DFT results

ScPd₂Zn₂ (C2/m) by r2SCAN meta-GGA (remark: elastically unstable) -> crystal density 8.15 g/cm3
ScHf₂As₃ (C2/m) by r2SCAN meta-GGA -> Sc 3d partial density of states at the Fermi level per eV per Sc atom 0.45, Hf 5d partial density of states at the Fermi level per eV per Hf atom 0.59, As 4s partial density of states at the Fermi level per eV per As atom 0.003, As 4p partial density of states at the Fermi level per eV per As atom 0.072
MgCoGeO₄ (Imma) by r2SCAN+U -> 2p orbital population per O atom (occupied states) 5.2, centre of gravity of the occupied O 2p states with respect to the top of the valence band -3.89 eV
Ba₆P₂Br₃Cl (C2/m) by r2SCAN+rVV10 -> 3p orbital population per Cl atom (occupied states) 5.8, E_F-referenced center of mass of the occupied Cl 3p partial DOS -6.95 eV
VAsP (C2/m) by r2SCAN meta-GGA -> shear modulus of elasticity 118 GPa, Young's modulus E 278 GPa, Poisson's ratio 0.18, crystal density 5.90 g/cm3, bulk modulus of elasticity 145 GPa, A_U 0.39
Na₆WN₄ (P6₃mc) by r2SCAN meta-GGA -> minimum W–N interatomic distance 1.87 Å, minimum Na–N interatomic distance 2.44 Å
BaNiCuGe₂ (I-4m2) by r2SCAN meta-GGA -> density of states at the Fermi energy 0.56 per eV per atom
PdP₃O₉ (P-1) by HSE06 hybrid DFT -> largest unsigned sphere-projected magnetic moment among palladium sites 0.63 μB
SrPd₄SnP₂ (P4/mmm) by r2SCAN meta-GGA -> density of states at the Fermi energy 0.39 per eV per atom
Cs6AgCl5 (C2/m) by r2SCAN+rVV10 -> mean atomic volume 43 Å³/atom
quadruple perovskite PrCu₃Mn₄O₁₂ (Im-3) by r2SCAN+U (remark: 4f levels left out) -> total magnetization excluding 4f moments 10.00 μB per formula unit, μ₀M (excl. 4f moments) 0.60 T, Fermi-level spin polarization in percent (4f moments excluded) 100
Ni₂Pd₉Bi (P4/mmm) by r2SCAN meta-GGA -> mean atomic volume 15 Å³/atom
ScNiRhPt (Pmmm) by r2SCAN meta-GGA -> enthalpy of formation -0.8 eV/atom
Ni₅Pt (P-62m) by r2SCAN with spin–orbit coupling -> MAE per unit volume -7.38 MJ/m³, magnetic anisotropy energy (MAE) -0.63 meV per magnetic atom, spin magnetisation 0.70 T
C₉H₈N₂O₂S (P2₁) by r2SCAN+rVV10 -> mean atomic volume 10 Å³/atom [observed: volume = 10.69 Å³/atom (160 K, diffraction)]
VFe6Al (P4/mmm) by r2SCAN meta-GGA -> worst-axis resistivity scaling figure of merit ρ_0 × λ 15.7 ×10⁻¹⁶ Ω m², spin polarization of the current 63 %
monoclinic Rb₂KInF₆ by r2SCAN meta-GGA -> b-axis hole mass m_h,b 7.4 mₑ, effective hole mass along a direction 6° from the a axis 8.0 mₑ, hole eff. mass (6° from ab-plane normal) 8.3 mₑ
BiCu2F6 (C2/m) by r2SCAN meta-GGA -> second-order elastic constant C11 66.1 GPa, second-order elastic constant C12 24.7 GPa, second-order elastic constant C13 56.7 GPa, second-order elastic constant C22 132 GPa, second-order elastic constant C23 49.7 GPa, second-order elastic constant C33 113 GPa
Pd3SbO8 (R-3m) by r2SCAN meta-GGA -> saturation magnetization 0.058 T, P(E_F) 40 %
Rh₂TiSb (I4/mmm) by r2SCAN meta-GGA -> volume-normalized absorption cross section of a small nanosphere in water (400–700 nm) 9.2 μm²/μm³, volume-normalized absorption cross section of a small nanosphere in water (700–1350 nm) 4.2 μm²/μm³
K2BaSbF (P4/mmm) by r2SCAN+rVV10 -> electron effective mass for density of states calculations 0.32 mₑ, effective conduction band density of states (300 K) 4.6e+18 per cm³, energy separation to the next conduction band 0.79 eV, hole effective mass m_p* 0.33 mₑ, effective hole mass for density of states calculations 0.80 mₑ, valence band effective density of states N_v at 300 K 1.8e+19 per cm³
PtSnO₄ (P2/m) by r2SCAN meta-GGA -> second-order elastic constant C11 228 GPa, second-order elastic constant C12 123 GPa, second-order elastic constant C13 216 GPa, second-order elastic constant C22 497 GPa, second-order elastic constant C23 158 GPa, second-order elastic constant C33 284 GPa
Tm2CrS4 (Pca21) by r2SCAN shifted to the HSE06 gap (remark: 4f levels left out) -> calculated offset of the absorption onset above the band gap 0.29 eV, direct absorption onset at α = 10 μm⁻¹ 1.73 eV, absorption coefficient at 589 nm from direct transitions 21 per μm, photovoltaic efficiency limit of a 0.5 μm film from direct optical transitions 26.3 %
Sr₂ScIr₄Sn₃ (P-4m2) by r2SCAN meta-GGA -> R(450 nm) 46 %, R(550 nm) 43 %, R(633 nm) 49 %, R(650 nm) 50 %
CaBi₂O₄ (R3m) by r2SCAN meta-GGA -> mean atomic volume 17 Å³/atom
monoclinic gadolinium aluminum borate (C2) by r2SCAN meta-GGA -> magnetic moment 0.3 μ_B/atom
Hg₂SeS (P-4m2) by r2SCAN+rVV10 -> imaginary part of the interband dielectric function at 3 eV 6.9, imaginary part of the interband dielectric function at 5 eV 5.1
ZnAlON (Pca2₁) by r2SCAN meta-GGA -> band gap pressure coefficient 27.9 meV/GPa, calculated volumetric deformation potential of the energy gap -4.94 eV, calculated volume deformation potential of the minimum direct band gap -4.94 eV, bulk modulus of elasticity 177 GPa
CaLa₄S₅ (I4/m) by r2SCAN+rVV10 -> second-order elastic constant C16 28.4 GPa
Sr₂Rh₃Sb₄ (Fmmm) by r2SCAN meta-GGA -> magnetic moment 0.1 μ_B/atom
LiCdScF₆ (P-31c) by r2SCAN meta-GGA -> electron effective mass for density of states calculations 0.72 mₑ, effective conduction band density of states (300 K) 1.5e+19 per cm³, energy separation to the next conduction band 1.01 eV, hole effective mass m_p* 3.3 mₑ, effective hole mass for density of states calculations 9.9 mₑ, valence band effective density of states N_v at 300 K 7.8e+20 per cm³
BaAg₂(CO₃)₂ (P-3) by r2SCAN+rVV10 -> VB1–VB2 splitting 0.00 eV